- CdSe (cadmium selenide), two-dimensional (2D) nanosheet: GGA-PBE (remark: without LO-TO splitting) ω_max(Γ) 201 cm-1
- ThPt2Si2 [No. 139], -2.4% equibiaxial strain in (100): r2SCAN meta-GGA (remark: without LO-TO splitting) ω_max(Γ) 449 cm-1
- delta2-molybdenum mononitride, at a pressure of 10 GPa: optB88-vdW (remark: without LO-TO splitting) ω_max(Γ) 636 cm-1
- Sn2PbSeTe2 [P-3m1]: PET-OMAD-S (machine-learned potential) (remark: without LO-TO splitting) ω_max(Γ) 131 cm-1
- wurtzite gallium antimonide: PBEsol+D3 (remark: without LO-TO splitting) ω_max(Γ) 227 cm-1 [experimental value: GaSb (F-43m): highest zone-centre phonon 226 cm⁻¹ (by Raman scattering, on a bulk sample)]
- Ba2RuSnO6 [No. 123]: MACE-MPA-0 (machine-learned potential) (remark: without LO-TO splitting) ω_max(Γ) 615 cm-1
- PbSb2Te4 [No. 119]: PET-OMat-S (machine-learned potential) (remark: without LO-TO splitting) ω_max(Γ) 115 cm-1
- Fe7Co [No. 12]: MACE-MPA-0 (machine-learned potential) (remark: without LO-TO splitting) ω_max(Γ) 273 cm-1
- rock-salt titanium mononitride [No. 225], +1.5% shear deformation between [001] and [110]: PET-MAD-S 1.6 (machine-learned potential) (remark: without LO-TO splitting) ω_max(Γ) 537 cm-1
- 1T-palladium ditelluride, +3.6% equibiaxial strain in (0001): GGA-PBEsol (remark: without LO-TO splitting) ω_max(Γ) 168 cm-1
- C [Fd-3m], +1% biaxial strain in the (001) plane: DFT-LDA (remark: without LO-TO splitting) ω_max(Γ) 1318 cm-1 [experimental value: unstrained C (diamond, Fd-3m): highest zone-centre phonon 1332 cm⁻¹ (single crystal, Raman)]
- Fe5Pd [No. 164]: MACE-MPA-0 (machine-learned potential) (remark: without LO-TO splitting) ω_max(Γ) 194 cm-1
- VNiCu [Imm2]: PET-OMat-S (machine-learned potential) (remark: without LO-TO splitting) ω_max(Γ) 273 cm-1
- SbGaPAs [No. 25]: GGA-PBEsol (remark: without LO-TO splitting) ω_max(Γ) 314 cm-1
- Ga2Al2SnO8 [C2/m]: GGA-PBEsol (remark: without LO-TO splitting) ω_max(Γ) 820 cm-1
- BaSiF6 [P2/m]: PET-MAD-S 1.6 (machine-learned potential) (remark: without LO-TO splitting) ω_max(Γ) 936 cm-1
- hcp Co [P63/mmc], -4.5% biaxial strain in the (0001) plane, other dimensions held: GGA-PBE (remark: without LO-TO splitting) ω_max(Γ) 281 cm-1
- Mg3Sb2 (magnesium antimonide) [No. 164], +1% biaxial (11-20) strain at constant perpendicular cell length: GGA-PBEsol (remark: without LO-TO splitting) ω_max(Γ) 241 cm-1
- LaYAl2O6 [No. 155]: MACE-MPA-0 (machine-learned potential) (remark: without LO-TO splitting) ω_max(Γ) 731 cm-1
- ZB indium(III) arsenide, -2% equibiaxial strain in (001): PET-OMat-S (machine-learned potential) (remark: without LO-TO splitting) ω_max(Γ) 206 cm-1 [experimental value: unstrained InAs (F-43m): highest zone-centre phonon 217 cm⁻¹ (at room temperature, by Raman scattering)]
- Cu2O [Pn-3m], +3% uniaxial strain along [111]: PET-MAD-S 1.6 (machine-learned potential) (remark: without LO-TO splitting) ω_max(Γ) 666 cm-1 [experimental value: unstrained Cu2O (cuprite, Pn-3m): highest zone-centre phonon 605 cm⁻¹ (single crystal, infrared reflectance with Kramers-Kronig transformation)]
- pyrite-type MgTe2 [Pa-3]: GGA-PBE (remark: without LO-TO splitting) ω_max(Γ) 211 cm-1
- TiSiO4 [Cmmm]: rigid-ion Morse (force field) (remark: without LO-TO splitting) ω_max(Γ) 953 cm-1
- PtNi3GeSi [No. 156]: PET-OMat-S (machine-learned potential) (remark: without LO-TO splitting) ω_max(Γ) 348 cm-1
- WMoO4 [P-6m2], +1% uniaxial strain along [1-100], other dimensions held: PET-MAD-S 1.6+D3(BJ) (machine-learned potential) (remark: without LO-TO splitting) ω_max(Γ) 774 cm-1
- Fe2Pt2Ni3 [No. 139]: MACE-MPA-0 (machine-learned potential) (remark: without LO-TO splitting) ω_max(Γ) 251 cm-1
- Sb2SeTe2, sheet: MACE-MPA-0 (machine-learned potential) (remark: without LO-TO splitting) ω_max(Γ) 188 cm-1
- TaWGe4 [No. 65]: PET-OMAD-S (machine-learned potential) (remark: without LO-TO splitting) ω_max(Γ) 234 cm-1
- Ru3SiGe4 [No. 156]: PET-MAD-S 1.6 (machine-learned potential) (remark: without LO-TO splitting) ω_max(Γ) 380 cm-1
- CuInCl4 [No. 10]: PET-OMAD-S+D3(BJ) (machine-learned potential) (remark: without LO-TO splitting) ω_max(Γ) 291 cm-1
- InGaNAs [No. 160]: PET-OMat-S (machine-learned potential) (remark: without LO-TO splitting) ω_max(Γ) 520 cm-1
- ScSn2NbO6 [P4/mmm]: r2SCAN meta-GGA (remark: without LO-TO splitting) ω_max(Γ) 751 cm-1